SevenNet-0 (machine-learned potential) gives antifluorite Rb2S (Fm-3m, cubic) (under biaxial strain of -0.8% in the (001) plane) a volume of 39.7 Å³ per atom. Experimentally, unstrained Rb2S (Fm-3m) has a volume of 37.31 Å³/atom (diffraction). DFT-PBE predicts that AuSn3 (Pm-3m) has a mean Fermi velocity of 8.873 10⁵ m/s, a shear modulus (Hill average) of 6.67 GPa, a Young's modulus (Hill average) of 19.30 GPa, an elastic constant C11 of 62.99 GPa, an elastic constant C12 of 58.58 GPa and an elastic constant C44 of 13.40 GPa. DFT-PBEsol gives α-Sn (Fd-3m) (-2% biaxial strain in the (001) plane) a volume of 34.1 Å³ per atom. Experimentally, unstrained Sn (Fd-3m) has a volume of 34.19 Å³/atom (diffraction). DFT-r2SCAN predicts that Hf (Fm-3m) has a density of states within about 0.2 eV of the Fermi level of 1.339 states/eV per atom and a mean Fermi velocity of 4.832 10⁵ m/s.